First-principles data

Compound; Space group; experiment; Theory; Theoretical lowest direct bandgap [eV]
TlU2O6; Cmme; -; r²SCAN; 0.49
KSbS2; #9; KSbS2 (C2/c): band gap = 1.67 eV (polycrystal, 300 K, database entry flagged as not calculated); HSE; 2.53